{"compound": "HgIn", "space_group": "No. 187", "method": "PBE", "cell volume per atom [Å³/atom]": 27, "measured": "HgIn (R-3m): volume 24.34 Å³/atom (diffraction)"}
{"compound": "ordered In0.4Ga0.6Sb", "space_group": "No. 44", "system": "-2.4% axial strain in the [100] direction", "method": "optB88-vdW", "cell volume per atom [Å³/atom]": 33}
{"compound": "As2BaMn2O10", "space_group": "No. 70", "method": "PBE+U", "cell volume per atom [Å³/atom]": 13}
{"compound": "Ca2AgAuP2", "space_group": "P-6m2", "method": "PET-OMat-S (machine-learned potential)", "cell volume per atom [Å³/atom]": 21}
{"compound": "Ta2SiGe", "space_group": "Pmmm", "system": "at 3 GPa", "method": "PBE", "cell volume per atom [Å³/atom]": 16}
{"compound": "zinc blende HgSe", "space_group": "No. 216", "method": "PBEsol", "cell volume per atom [Å³/atom]": 29, "measured": "volume 28.15 Å³/atom (diffraction)"}
{"compound": "Ba3O9Sn2Zr", "space_group": "No. 123", "system": "(001) biaxial strain, ε = +1.2%", "method": "SevenNet-0 (machine-learned potential)", "cell volume per atom [Å³/atom]": 15}
{"compound": "Cl4Hf", "space_group": "No. 13", "system": "+0.5% axial strain in the [001] direction", "method": "PET-OMAD-S+D3(BJ) (machine-learned potential)", "cell volume per atom [Å³/atom]": 25, "measured": "unstrained Cl4Hf (P2/c): volume 27.35 Å³/atom (diffraction)"}